Within optB88-vdW, Zr3Se4Te2 (#156) is found to have an average volume per atom of 27.5 Å3/atom. Experiment gives LaIr3B2 (P6/mmm) a volume of 13.82 Å³/atom (diffraction). Within DFT (PBEsol), LaIr3B2 (#191) is found to have an average volume per atom of 13.6 Å3/atom. YAu3P (#107) was studied in mBEEF (remark: doubtful: it relaxed to a cell whose proportions differ from the given one's by over 8%), where its average volume per atom equals 19.1 Å3/atom. Pt4S3O (#121) was studied in PET-OMAD-S (machine-learned potential), where its average volume per atom equals 16.7 Å3/atom. Within PBEsol+D3, InAl4P5 (#160) (under 3 GPa pressure) is found to have an average volume per atom of 20.6 Å3/atom. Within mBEEF, LaAlSe2 (#31) is found to have an average volume per atom of 24.5 Å3/atom. Ag2HgSnSe2Te2 (#42) was studied in PET-OMat-S (machine-learned potential), where its average volume per atom equals 32.0 Å3/atom. WAl2Cu (#123) was studied in mBEEF, where its average volume per atom equals 13.8 Å3/atom. CaZn2SnSi (#119) was studied in r²SCAN+SOC, where its average volume per atom equals 20.6 Å3/atom. Within DFT-LDA, B3GaN4 (#156) is found to have an average volume per atom of 7.0 Å3/atom. Ti3Mn (#71) was studied in BEEF-vdW, where its average volume per atom equals 15.3 Å3/atom. Within Stillinger-Weber (force field), Cd5Se2Te3 (I-4m2) is found to have an average volume per atom of 31.4 Å3/atom. Within HSE06 hybrid DFT, Ag2ZnSiS4 (Pc) (-1% uniaxial strain along [001]) is found to have an average volume per atom of 21.1 Å3/atom. In experiments on WB (I41/amd), the volume is 10.27 Å³/atom (diffraction). WB (tungsten monoboride) (#11) was studied in r²SCAN+rVV10, where its average volume per atom equals 10.3 Å3/atom. CdAl3N (#221) was studied in TM, where its average volume per atom equals 14.1 Å3/atom. Within HISS+SOC, TaAlN (P4/nmm) is found to have an average volume per atom of 13.2 Å3/atom.